When P substituting for O (1-fold site) in CSiO4 (I41md) (1 in 16) is calculated with DFT (r2SCAN), the substitution energy is 6.96 eV.
We ran DFT (PBEsol) on a fluorine dopant on an oxygen site (F_O) (site 3 of 8) in ordered Mg0.625Zn0.375O (R3m, no. 160) (4.17% F) and found that its lattice constant a is 3.012 Å, its lattice constant c is 59.07 Å, its mean distance from the doped site to its 6 nearest neighbours is 2.264 Å and its change in volume per atom is 1.920 %.
When Ga4AsP3 (P-43m) is calculated with PBE+D3, the transverse speed of sound in a polycrystal is 3.389 km/s and the elastic Debye temperature is 402.2 K.
When the neutral nitrogen vacancy (V_N) (next to 3 Hf and 3 Ti) in HfN3Ti2 (P-3m1, no. 164) (24-atom cell) is calculated with DFT (r2SCAN), the density of states within about 0.4 eV of the Fermi level is 0.400 states/eV per atom.
We ran MACE-MPA-0 (machine-learned potential) on TaSiC2 (R3m) and found that its bulk modulus is 166 GPa.
As measured, O2Zr (monoclinic, P21/c) has a mean surface energy of 3.4 J/m² (surface enthalpy, anhydrous surface, averaged over facets, calorimetry on nanoparticles). We ran PET-MAD-S 1.6 (machine-learned potential) on the (010) face of monoclinic O2Zr (10.4 Å film) and found that its surface energy is 2.57 J/m2.
We ran optB86b-vdW on MoS4Sn (Cm, no. 8) and found that its density of states within about 0.2 eV of the Fermi level is 0.339 states/eV per atom.
Experimentally, FeRh (Pm-3m) has a volume of 13.41 Å³/atom (diffraction). We ran DFT (PBEsol) on CsCl-type FeRh and found that its volume is 13.0 Å³/atom.
We ran DFT (LDA) on a silicon dopant on a carbon site (Si_C) in CCr3N3Ta (P3m1, no. 156) (1 in 4) and found that its density of states within about 0.4 eV of the Fermi level is 0.478 states/eV per atom.
We ran DFT (r2SCAN) on ordered Pt2Si0.5Ge0.5 (Cmmm, no. 65) and found that its density of states within about 0.4 eV of the Fermi level is 0.257 states/eV per atom.
We ran PET-OMat-S (machine-learned potential) on La4Mn7CoGe4 (R3m) and found that its bulk modulus is 84 GPa.
When Sc3Al (Pm-3m) is calculated with PET-OMat-S (machine-learned potential), the formation energy is -0.25 eV/atom.
We ran MACE-MPA-0 (machine-learned potential) on the (0001) surface of Sn (P63/mmc) (7.7 Å film, hydrogen-capped) and found that its surface energy relative to the bulk and H2 molecules is 0.306 J/m².
When NiPd3 (C2/c, no. 15) is calculated with EAM (force field), the shear modulus (Hill average) is 51.31 GPa, the Young's modulus (Hill average) is 140.8 GPa, the Poisson's ratio (Hill average) is 0.372, the longitudinal speed of sound in a polycrystal is 4.742 km/s, the transverse speed of sound in a polycrystal is 2.141 km/s and the elastic Debye temperature is 298.1 K.
We ran PBEsol+D3(BJ) on AsBrZn2 (R3m, no. 160) and found that its formation energy is -0.23 eV/atom.
When Br substituting for S (4-fold site) in Ag5PS4Cl2 (Amm2) (1 in 12) is calculated with DFT (PBE) (remark: doubtful), the net spin moment of the cell is 1 μB.